According to Tersoff (force field), wurtzite Si0.5Ge0.5 has a total-energy difference E − E_P21 of 1.95 meV/atom.
According to GGA-PBE, Na6AsPO8 (space group P23, No. 195) (at a pressure of 2.5 GPa) has a me* of 0.47 m₀.
According to MACE-MPA-0 (machine-learned potential), Zn4SnS6 (space group Cc, No. 9) has a ΔEf of -0.52 eV/atom.
At the DFT-LDA level, In3BN4 (space group P3m1, No. 156) shows a cell volume per atom of 12.8 Å³/atom.
According to GGA-PBEsol, PdPtGeSi (space group Pm, No. 6) has a cell volume per atom of 15.4 Å³/atom.
According to TPSS, BaSc2Zr (space group P-6m2, No. 187) (at the lattice parameters of BaY2Zr) has an electronic density of states near the Fermi level (within about 0.2 eV) of 1.562 states/eV per atom.
At the DFT-LDA level, B2NAs (space group P-6m2) shows a lowest zone-centre optic mode frequency (negative when imaginary) of -260.5 cm⁻¹.
According to GGA-PBE, cubic calcium titanate (space group Pm-3m, No. 221) has a density ρ of 3.853 g/cm^3, a mean NN distance of 2.103 Å, a cell parameter a of 3.884 Å and a mean distance d_avg of the 12 nearest atoms from the Ca site of 2.746 Å. Measurements on it find a = 3.85 Å (cubic perovskite, pseudocubic). Measurements on CaTiO3 (Pnma) find a density of 4.05 g/cm³.
At the AM05 level, alpha-cobalt ((0001) plane strained biaxially by +1.6%) shows a net magnetization of 1.54 Bohr magnetons per atom. Experiment gives unstrained Co (P63/mmc) a saturation moment per atom of 1.72 μB (extrapolated to 0 K).
According to PBE+D3(BJ), bct tin (space group I4/mmm, No. 139) has an electronic density of states near the Fermi level (within about 0.2 eV) of 0.533 states/eV per atom and a ⟨vF⟩ of 15.44 10⁵ m/s.
According to GGA-PBEsol, Ba2CaPb3O9 (space group P-3m1, No. 164) has an electronic density of states near the Fermi level (within about 0.4 eV) of 0.387 states/eV per atom.
At the r2SCAN meta-GGA level, ordered CdSe0.375Te0.625 (space group Pm, No. 6) (ε_[010] = -1.2%, uniaxial) shows a cell parameter a of 7.881 Å, a b-axis lattice constant of 4.475 Å, a cell parameter along the c axis of 15.03 Å, a density ρ of 5.637 g/cm^3, a mean NN distance of 2.723 Å and a smallest first-neighbour distance of tellurium of 2.794 Å.
At the PET-OMat-S (machine-learned potential) level, FeCo4 (space group C2/m) (+3% uniaxial strain along [100], other dimensions held) shows an E(ε) − E(0) of 10.02 meV/atom and a stress along the uniaxial loading direction (positive for tension) of 9.235 GPa.
At the GGA-PBEsol level, ordered Ga0.8Al0.2As (space group I-4, No. 82) ((001) plane strained biaxially by -1.6%) shows an out-of-plane strain normal to (001) of 1.510 %.
According to non-SCC DFTB (tight binding), SiO2 (space group Imma) has a cell volume per atom of 17.9 Å³/atom. As measured, SiO2 (P3221) has a volume of 12.54 Å³/atom (diffraction).
At the GGA-PBE level, Hg2ZnTe3 (space group C2, No. 5) shows a cell parameter a of 7.503 Å, a b-axis lattice constant of 4.929 Å, a cell parameter along the c axis of 10.37 Å, a density ρ of 7.381 g/cm^3, a mean NN distance of 2.707 Å and an angle β between the conventional lattice vectors a and c of 94.42 °.